DFT results

TaAs [P-62m] was studied in HSE06, where its D(E) averaged from about 0.2 eV below to about 0.2 eV above EF equals 0.302 states/eV per atom.
Within PBEsol, CrB-type ScSi (-3% axial strain along [010] at fixed cross-section) is found to have a D(E) averaged from about 0.2 eV below to about 0.2 eV above EF of 0.510 states/eV per atom, an average vF of 4.363 10⁵ m/s, a ΔE vs. the undeformed cell of 13.60 meV atom⁻¹ and a uniaxial stress σ (positive in tension) of -8.589 GPa.
Within MACE-MPA-0 (machine-learned potential), TaNbMo8 [Cmmm] (under biaxial strain of +2% in the (001) plane) is found to have a ΔE vs. the undeformed cell of 15.57 meV atom⁻¹ and an average in-plane stress (σxx + σyy)/2 (tensile > 0) of 7.459 GPa.
Within r2SCAN, LiInSe2 [I-42d] (on the lattice of LiGaSe2) is found to have a low-frequency dielectric constant of 8.1. In the lab, unstrained LiInSe2 (orthorhombic, Pna21) shows a static permittivity of 8.5.
MoAl [P63/mmc] was studied in LDA, where its computed Eg equals 0.00 eV.
Within Stillinger-Weber (force field), Cd2Hg2S3Te [Pm] is found to have a Debye temperature (elastic) of 225.3 K.
Within PBEsol, Ge5STe4 [R3m] (remark: doubtful: it relaxed to a cell whose proportions differ from the given one's by over 8%) is found to have a formation energy per atom of 0.02 eV per atom.
Within r2SCAN, fluorite-type CoSi2 [Fm-3m] (+1% biaxial strain in the (111) plane) is found to have a computed Eg of 0.00 eV.
Within r2SCAN, 1T-PdTe2 (ε_[11-20] = -2%, uniaxial) is found to have a strain averaged over the two transverse directions of 0.757 %.
Within PBEsol, TaVN2 [P-6] is found to have an elastic constant C33 of 683.1 GPa, an elastic constant C44 of 184.4 GPa, a ν_VRH of 0.261, an isotropic aggregate VP of 7.309 km/s, a polycrystalline transverse sound velocity of 4.159 km/s and a Debye temperature (elastic) of 632.6 K.
Ag2GeTe2Se [Cmc21] was studied in MACE-MPA-0 (machine-learned potential), where its lowest optical phonon frequency at Γ (imaginary shown as negative) equals 24.27 cm-1.
SiO2 [Ibam] (-3.6% (010) biaxial strain, out-of-plane dimension fixed) was studied in PBEsol, where its computed Eg equals 5.69 eV. Measurements on unstrained SiO2 (phase not stated) find a band gap of 9.0 eV (indirect).
Nb7Au [P4/mmm] was studied in LAK, where its computed Eg equals 0.00 eV.
AgCd2InS4 [I-42m] was studied in HSE06, where its computed Eg equals 1.76 eV.
Li2LaYTe4 [P2/m] was studied in PBEsol, where its directionally averaged hole effective mass (harmonic mean) equals 0.520 m₀, its Hill-averaged shear modulus GH equals 19.07 GPa, its isotropic Young's modulus in the Voigt–Reuss–Hill (VRH) scheme equals 48.35 GPa, its ν_VRH equals 0.268, its isotropic aggregate VP equals 3.335 km/s and its polycrystalline transverse sound velocity equals 1.879 km/s.
Within HSE06, NbCo2Cu [P4/mmm] (at the lattice parameters of NbRh2Cu) (remark: doubtful) is found to have a lowest optical phonon frequency at Γ (imaginary shown as negative) of 85.72 cm-1.
CdMgZnS3 [Cc] was studied in r2SCAN, where its average bond length from Zn to its 4 closest atoms equals 2.347 angstrom and its average bond length from Mg to its 4 closest atoms equals 2.445 angstrom.
Rb5CuSbAs [R3m] (at the lattice parameters of Cs5CuSbAs) was studied in ωB97X, where its computed minimum direct band gap equals 4.511 eV.
monoclinic Ag2CO3 (under biaxial strain of +0.75% in the (010) plane) was studied in PBEsol, where its cell volume per atom equals 12.5 Å³ per atom. Experiment gives unstrained Ag2CO3 (P21/m) a volume of 12.57 Å³/atom (diffraction).
Cu3AsS4 [P-43m] (under biaxial strain of +1% in the (111) plane) was studied in PBEsol, where its lowest optical phonon frequency at Γ (imaginary shown as negative) equals 80.07 cm-1.
Within optPBE-vdW, ScRuNiIn [F-43m] is found to have a bulk modulus B of 136 GPa.
orthorhombic BaSi2 [Pnma] (+1.6% (010) biaxial strain, out-of-plane dimension fixed) was studied in r2SCAN, where its avg. NN distance rNN equals 2.747 angstrom, its d_min(Si–first shell) equals 2.394 angstrom and its distance from Si to its farthest first-shell neighbor equals 2.416 angstrom.
Cd2Nb2S7 [C2/m] was studied in MS1, where its electron band mass equals 0.42 m₀.
Within r2SCAN, Pb6CdSTe6 [R3m] (under biaxial strain of -0.75% in the (0001) plane) is found to have a cell volume per atom of 32.3 Å³ per atom.